Calculated properties

Formula  Symmetry  Case  Functional  Average volume per atom [A^3/atom]  observed
LiPt2Al  Fm-3m  -  r²SCAN+rVV10  13.1  -
YMgAgAs2  P3m1  -  r²SCAN+rVV10  21.8  -
CaMn2O4  Fddd  -  r²SCANh  11.7  CaMn2O4 (Pbcm): volume = 10.84 Å³/atom (280 K, diffraction)
ScGe3  Cmcm  -  PBEsol  17.9  -
ThBa3S7  Imm2  -  r²SCAN+rVV10  28.2  -
NbHfO4  P2_12_12  -  r2SCAN  12.1  -
PdNaF3  Pnma  -  r2SCAN  14.6  -
CsIn4As3Se2  P42/mmc  -  r²SCAN+rVV10  30.1  -
V2LaKO7  Cmcm  no spin  r2SCAN  21.0  -
InLiN  P6_3/mmc  -  r2SCAN  13.2  -
PdGe2  Cmce  -  r2SCAN  17.4  -
Lu5Ge3  P6_3/mcm  -  r2SCAN  22.8  -